Simulation summary

1. wurtzite MgO in P63mc, +1% biaxial strain in the (10-10) plane: r2SCAN+D3(BJ) average volume per atom 11.7 A^3/atom; vs expt.: unstrained MgO (Fm-3m): volume 9.35 Å³/atom (300 K, diffraction)
2. GeIrPd5Si2 in Amm2, -3% biaxial strain in the (010) plane: r2SCAN average volume per atom 14.4 A^3/atom
3. Au2GePSb in Amm2: SevenNet-0 (machine-learned potential) (remark: doubtful: it relaxed to a cell whose proportions differ from the given one's by over 8%) average volume per atom 24.0 A^3/atom
4. AgAl4 in P-6m2: PBEsol average volume per atom 16.4 A^3/atom